Compound  Space group  System  measured  Functional  Remark  Result
orthorhombic AlCuMn<sub>2</sub>  Pmmm, orthorhombic  -  -  r2SCAN meta-GGA  doubtful: it includes the strain energy of another functional's geometry  ΔE<sub>f</sub> -0.11 eV/atom
Fe2Pt3Ni3  P4mm  -  -  PW91  -  magnetization M 1.13 Bohr magnetons per atom
awaruite (Ni<sub>3</sub>Fe)  -  +1% uniaxial strain along [001]  unstrained Ni3Fe (Pm-3m): volume 11.14 Å³/atom (diffraction)  DFT (PBEsol)  -  atomic volume 10.6 Å³/atom
tetragonal Hf<sub>4</sub>CSb<sub>4</sub>  I4/mmm, tetragonal  -  -  SCAN  doubtful: it includes the strain energy of another functional's geometry  ΔE<sub>f</sub> 0.11 eV/atom